{"formula": "SiS₂", "case": "freestanding sheet, two layers, parallel, S over a deeper S", "xc": "rVV10", "electron affinity χ [eV]": 5.3}
{"formula": "In₂CuAg", "sg": "P6̄m2, #187", "xc": "optB86b-vdW", "DOS within ~0.4 eV of E_F [states/eV per atom]": 0.334}
{"formula": "Ba2Mg4Au2ZnCd", "sg": "P4mm", "case": "1 + 1 superlattice", "xc": "DFT-HSE06", "calculated electronic band gap [eV]": 0.0}
{"formula": "NbSe₂", "sg": "R3̄m, #166", "xc": "PBEsol+DMFT", "calculated electronic band gap [eV]": 0.0, "lab value": "NbSe2 (P63/mmc): band gap 0 eV (a metal, no gap)"}
{"formula": "Pb₄Rh₃Co₃Ba₂", "sg": "P6/mmm, #191", "case": "1 + 1 superlattice", "xc": "DFT-HSE06", "calculated electronic band gap [eV]": 0.0}
{"formula": "Ca2AgMg", "sg": "P21/m", "xc": "PET-MAD-S 1.6 (machine-learned potential)", "G_Hill [GPa]": 12.78, "Young's modulus (Voigt–Reuss–Hill average) [GPa]": 33.61, "maximum phonon frequency at Γ (simulation cell) [1/cm]": 224.9, "VRH Poisson's ratio": 0.315, "polycrystalline longitudinal sound velocity [km/s]": 3.947, "polycrystalline transverse sound velocity [km/s]": 2.053}
{"formula": "In₂S", "sg": "R3̄m, #166", "xc": "DFT-r2SCAN", "DOS within ~0.4 eV of E_F [states/eV per atom]": 0.302}
{"formula": "Sb₂SSe₂", "case": "freestanding sheet, two layers, turned 180°, Se over Se", "xc": "HSE06+D3", "calculated electronic band gap [eV]": 0.8}
{"formula": "Ni₂Mn₂Pt", "sg": "P4/n, #85", "case": "2 + 2 superlattice", "xc": "PBEsol+DMFT", "largest lasting magnetic moment of any d shell in the paramagnetic regime [μ_B]": 1.707, "largest instantaneous d-electron local moment [μ_B]": 2.593, "m*/m_band": 2.911}
{"formula": "Cr₄BC", "sg": "P4/nbm, #125", "case": "1 + 1 superlattice", "xc": "HSE12", "DOS within ~0.4 eV of E_F [states/eV per atom]": 0.433}
{"formula": "In₄NiCuAg₂", "sg": "P6̄m2, #187", "case": "1 + 1 superlattice", "xc": "MACE-MPA-0 (machine-learned potential)", "E_f [eV/atom]": 0.1}
{"formula": "MnB", "sg": "I41/amd", "xc": "HSE12", "magnetic moment per atom [Bohr magnetons per atom]": 1.2, "lab value": "MnB (Pnma): saturation moment per atom 0.96 μB (0 K)"}